B3LYP gives Ba2ClCsS4Sn (P2_1/c) (after r2SCAN+rVV10 structural relaxation) a computed minimum vertical gap between the valence and conduction bands of 4.07 eV.

MS2 gives GaInO3 II a volume per atom of 11.6 A^3/atom. When it is measured, the volume is 11.42 Å³/atom (diffraction).

AM05 gives Ge3V5 (I4/mcm) a total magnetic moment per atom of 0.00 μB per atom.

r²SCAN-L predicts that AlB2-type titanium diboride has a heat of formation of -1.05 eV/atom. Measurements on it find a formation enthalpy of -324.1 kJ/mol (hexagonal).

HSE06 gives gillespite I (BaFeO10Si4) an aggregate shear modulus of 29.8 GPa, an effective isotropic Young modulus Y of 80.3 GPa, an effective isotropic Poisson ratio of 0.347, an elastic stiffness c11 of 175 GPa, an elastic stiffness c12 of 86.6 GPa and an elastic stiffness c13 of 56.1 GPa.

HSE06 gives B5BaKO9 (P2_1/c) (r²SCAN-relaxed geometry) a computed band gap of 6.80 eV.

vdW-DF-cx predicts that β-dimolybdenum nitride has a spin moment of molybdenum of 0.00 Bohr magnetons.

LAK gives tetragonal tungsten disilicide an elastic stiffness c33 of 586 GPa, an elastic stiffness c44 of 215 GPa and an elastic stiffness c66 of 211 GPa. In experiments on it, the C33 is 552.3 GPa, the C44 is 211.6 GPa and the C66 is 217.5 GPa.

HSE06 predicts that kyawthuite (bismuth antimonate) has a computed minimum vertical gap between the valence and conduction bands of 4.39 eV.

r²SCANh gives hcp Sc (P63/mmc) an elastic stiffness c33 of 137 GPa, an elastic stiffness c44 of 38.8 GPa and an elastic stiffness c66 of 36.4 GPa. In the lab, it shows a C33 of 107 GPa (single crystal), a C44 of 27.7 GPa (single crystal) and a C66 of 26.8 GPa (hcp, single crystal, 298 K).

PBE+D3 gives ε-iron monosilicide (P2_13) (remark: without LO-TO splitting) a top zone-centre optical mode of 485 1/cm. When it is measured, the highest zone-centre phonon is 454 cm⁻¹ (cubic B20, single crystal, 4 K, far-infrared reflectivity).

PBE0 gives skutterudite CoAs3 (Im-3) a K0 of 126 GPa. Measurements on it find a bulk modulus of 101 GPa (skutterudite).

r²SCAN+D4 predicts that Ca3Al2Si3O12 (Ia-3d) has an aggregate shear modulus of 110 GPa, an effective isotropic Young modulus Y of 273 GPa, an effective isotropic Poisson ratio of 0.238, an elastic stiffness c11 of 332 GPa, an elastic stiffness c12 of 94.9 GPa and an elastic stiffness c13 of 94.9 GPa. Experiment gives it a shear modulus of 107 GPa (grossular garnet), a Poisson's ratio of 0.234 (295 K, Voigt-Reuss-Hill average of measured elastic constants), a C11 of 321.7 GPa (grossular, garnet, single crystal, 298 K, 99 mol% grossular) and a C12 of 91.2 GPa (grossular, garnet, single crystal, 298 K, 99 mol% grossular).

r²SCAN+rVV10 with independent particles and G0W0's gap gives BiTeI (P3m1) (on the r2SCAN+rVV10 structure) a high-frequency dielectric constant of 10.8. In experiments on it, the electronic permittivity is 19 (in the basal plane).

AM05 predicts that Ca2MgSi2O7 (P-421m) has an elastic stiffness c33 of 143 GPa, an elastic stiffness c44 of 19.3 GPa and an elastic stiffness c66 of 59.1 GPa. Experimentally, it has a C33 of 151 GPa (295 K, piezoelectric resonance), a C44 of 30 GPa (295 K, piezoelectric resonance) and a C66 of 54 GPa (295 K, piezoelectric resonance).

HSE06 gives pyrope (Al2Mg3O12Si3) a heat of formation of -2.96 eV/atom. Experiment gives it a formation enthalpy of -6292 kJ/mol (pyrope, 298 K).

r²SCAN+D3 predicts that ZnSeO3 (Pbca) has a heat of formation of -1.21 eV/atom. In experiments on ZnSeO3 (phase not stated), the formation enthalpy is -155.9 kcal/mol (298 K).

B3LYP predicts that rock-salt cerium nitride has a computed minimum vertical gap between the valence and conduction bands of 0.67 eV.

r²SCANh predicts that europium hexaboride (Pm-3m) has a total magnetic moment per atom of 1.00 μB per atom. When it is measured, the net moment is 1 μB/atom.

LAK gives rock-salt rubidium bromide a cell length a of 6.862 Å. Experimentally, it has a = 6.868 Å (NaCl structure, x-ray diffraction).

SCAN predicts that orthorhombic LaScO3 (Pnma) has a volume per atom of 13.2 A^3/atom. As measured, it has a volume of 13.31 Å³/atom (diffraction).

PET-OMat, harmonic, on a structure that the potential relaxed and DFT didn't gives arcanite (potassium sulfate) (remark: without LO-TO splitting) a top zone-centre optical mode of 1096 1/cm. As measured, it has a highest zone-centre phonon of 1146 cm⁻¹ (powder, Raman).

AM05 gives B3Cd4GdO10 (Cm) a spin moment of gadolinium of 6.77 Bohr magnetons.

vdW-DF2 gives B1 lithium fluoride a computed minimum vertical gap between the valence and conduction bands of 8.91 eV. In experiments on it, the band gap is 14.0 eV (approximate value).

HSE06+D3 gives defect chalcopyrite HgIn2Te4 a computed minimum vertical gap between the valence and conduction bands of 1.37 eV. As measured, it has a band gap of 0.86 eV.

PBEsol with its own U and V gives layered lithium cobalt oxide (R-3m) (geometry optimized at the r²SCAN+U level) a computed band gap of 4.01 eV.

HSEsol gives aragonite (calcium carbonate) a computed band gap of 6.17 eV.

r2SCAN gives hauerite (manganese disulfide) (Pa-3) a heat of formation of -0.72 eV/atom. In the lab, it shows a formation enthalpy of -223.8 kJ/mol (hauerite, 298 K).

B3LYP predicts that iridium disulfide (Pnma) has a computed band gap of 1.63 eV. As measured, IrS2 (Pnma) has an optical gap of 0.9 eV (298 K).

optB86b-vdW predicts that 1T-zirconium diselenide (P-3m1) has a cell length a of 3.762 Å and a cell parameter along the c axis of 6.156 Å. In the lab, it shows a = 3.771, c = 6.148 Å (CdI2 type).

LDA gives CeTe3 (Cmcm) a spin moment of cerium of 0.52 Bohr magnetons.

revTPSS predicts that chalcopyrite-type zinc silicon phosphide has a computed band gap of 1.25 eV. Experimentally, it has a band gap of 2.13 eV (chalcopyrite, 300 K, pseudodirect, undoped).